lithium copper bromide (LiCuBr2) [P4/mmm, tetragonal], in the LiCuCl2 lattice by rSCAN => calculated band gap 0.44 eV
ordered Sn0.2Si0.8C [P3m1, trigonal], sheared by +2.25% between the [1-100] and [11-20] axes by DFT-PBE => calculated band gap 0.68 eV
ordered Cd0.5Zn0.5O [P3m1, trigonal] by DFT-r2SCAN => calculated band gap 0.40 eV
ordered GeS0.25Se0.75 [Pm, monoclinic], -2.4% biaxial strain parallel to (001), zero out-of-plane strain by HSE06@PBE => calculated band gap 0.77 eV; vs measured: GeS0.25Se0.75 (alloy, Pnma): band gap = 1.27 eV (nanostructure, diffuse reflectance)
cerium(IV) germanate [C2/c, monoclinic], in the CeHfO4 lattice by HSE03 => calculated band gap 2.59 eV
InB2P3 [R3, rhombohedral] by DFT-r2SCAN => calculated band gap 0.67 eV
Cu2PbO2 [C2/c], -2.25% biaxial strain in the (001) plane by DFT-PBE => calculated band gap 0.63 eV; vs measured: unstrained Cu2PbO2 (C2/c): band gap = 1.7 eV (powder, optical measurement)
Mg2Cd2SeTe3 [Cm], +1.6% uniaxial strain along [001], other dimensions held by LAK => calculated band gap 1.88 eV
MgZnGe2O6 [R3, rhombohedral], +1.5% equibiaxial strain in (0001) by DFT-PBEsol => calculated band gap 2.69 eV
GeSi3 [P2/m], +1% uniaxial strain along [100] by HSE06@PBE => calculated band gap 0.76 eV
Co2GeSi [P21], +4.5% shear strain between [001] and [010] by DFT-PBEsol => calculated band gap 0.00 eV
manganese monotelluride [Fm-3m, cubic], FM state by DFT-PBE => calculated band gap 0.00 eV; vs measured: MnTe (NiAs type, P63/mmc): band gap = 1.3 eV
cadmium metaarsenate [P-31m, trigonal] by HSE06@PBE => calculated band gap 3.89 eV
intermetallic PtNi3Ga4 [Cmmm, orthorhombic] by DFT-PBE => calculated band gap 0.00 eV
ordered In0.5Ga0.5N [P3m1, trigonal], sheared by +2.4% between the [0001] and [1-100] axes by GW (G0W0 from PBE) => calculated band gap 0.94 eV; vs measured: In0.5Ga0.5N (alloy, wurtzite, P63mc): band gap = 1.75 eV (film, 295 K, optical absorption)
CrB-type calcium monosilicide, under an applied pressure of 2 GPa by DFT (LDA) => calculated band gap 0.00 eV